Ti2NbVO8 (Cm), +1% (001) biaxial strain; PET-OMat-S+D3(BJ) (machine-learned potential); atomic volume: 12.9 A^3/atom
Al4PAs2Sb (Pm), -0.75% (010) biaxial strain; PET-OMAD-S (machine-learned potential); atomic volume: 23.4 A^3/atom
Pd2Si (palladium silicide) (Fm-3m), +1% (001) biaxial strain; PBEsol; atomic volume: 15.1 A^3/atom [measured: unstrained Pd2Si (P-62m): volume = 13.94 Å³/atom (diffraction)]
ordered Ge0.5Sn0.5O (P4mm); rVV10; atomic volume: 16.8 A^3/atom
W2TiMoSe8 (Pmm2), +2% (010) biaxial strain; PBE+D3(BJ); atomic volume: 20.7 A^3/atom
LaNiPS (P4/nmm); PBEsol; atomic volume: 18.1 A^3/atom
Lu2TaNbO8 (P2), +1.2% (010) biaxial strain; MACE-MPA-0 (machine-learned potential); atomic volume: 12.2 A^3/atom
α-beryllium oxide, +3% uniaxial strain parallel to [0001]; PBEsol; atomic volume: 7.0 A^3/atom [measured: unstrained BeO (P63mc): volume = 6.90 Å³/atom (diffraction)]
spinel silicon nitride; PET-MAD-S 1.6 (machine-learned potential); atomic volume: 8.2 A^3/atom [measured: Si3N4 (P63/m): volume = 10.39 Å³/atom (150 K, diffraction)]
hexagonal tungsten disilicide, -3.6% (0001) biaxial strain; PET-OMat-S (machine-learned potential); atomic volume: 13.1 A^3/atom [measured: unstrained WSi2 (I4/mmm): volume = 13.48 Å³/atom (diffraction)]
ScPb2TaO6 (Amm2), +1% uniaxial strain along [001]; MACE-MPA-0 (machine-learned potential); atomic volume: 14.4 A^3/atom
ordered Ta0.5Nb0.5C (R-3m), pressure: 5 GPa; PBE; atomic volume: 11.0 A^3/atom